First-principles data

* Ca2La3H13 (space group C2/m): r2SCAN meta-GGA volume per atom 11.6 A^3/atom
* B2 ZrRu (space group #221): GGA-PBE E$_f$ -0.65 eV/atom [observed: formation enthalpy = -137 kJ/mol (calorimetry)]
* orthorhombic Y$_2$Ru$_2$Rh$_3$B$_4$ (space group #69): r2SCAN meta-GGA E$_f$ -0.73 eV/atom
* pyrochlore Nd$_2$Ti$_2$O$_7$: r2SCAN meta-GGA crystallographic density D$_x$ 5.99 g cm⁻³, energy relative to competing phases 45 meV atom⁻¹ [observed: Nd2Ti2O7 (P21/m): density = 5850 kg/m³]
* TiOs (B2) at Os richness 0.5: GGA-PBE avg. surface energy 2.59 J m-2, spread in work function 362 meV, mean surface stress τ 2.14 N/m
* NaLi3Se2 (space group P-4m2): HSE06 hybrid DFT calculated VBM–CBM gap 3.85 eV
* La4Sn (space group I4/m), (100) surface: r2SCAN+rVV10 surface energy γ 0.92 J m-2
* orthorhombic DyThAsS$_2$ (space group #62), (101) slab: r2SCAN meta-GGA surface energy γ 0.59 J m-2
* junction in Si obtained by diffusing As from a 20 nm surface layer at 1×10²¹ cm⁻³ into a substrate with 1×10¹⁸ cm⁻³ In for 0.062 s at 1150 °C with 3 times as many interstitials: VASP (LDA) drive-in length 4.00 nm, sheet resistance 295 Ω/sq, profile abruptness at X$_j$ 0.536 nm/decade, surface concentration of electrically active dopant 19.7 10¹⁹ cm⁻³
* rhombohedral ZnGaPS (space group #160): HSE06 hybrid DFT calculated direct band gap 2.90 eV
* tetragonal CsRu$_2$As$_2$ (space group #139): r2SCAN+rVV10 volume per atom 23.8 A^3/atom
* cubic LiLa$_3$ (space group #221), (111) slab: GGA-PBE surface energy γ 0.70 J m-2
* cubic CoNiP (space group #216): r2SCAN meta-GGA total magnetic moment per atom 0.00 μ_B/atom
* tetragonal ThNiAs$_2$ (space group #129): r2SCAN meta-GGA E$_f$ -0.98 eV/atom
* rhombohedral TbZrNi$_2$Sb$_2$ (space group #160): r2SCAN meta-GGA energy relative to competing phases 27 meV atom⁻¹
* SmPt2Si2 (samarium platinum silicide) (space group I4/mmm): r2SCAN meta-GGA (remark: 4f levels left out) calculated VBM–CBM gap 0.00 eV [observed: SmPt2Si2 (P4/nmm): band gap = 0 eV (a metal, no gap)]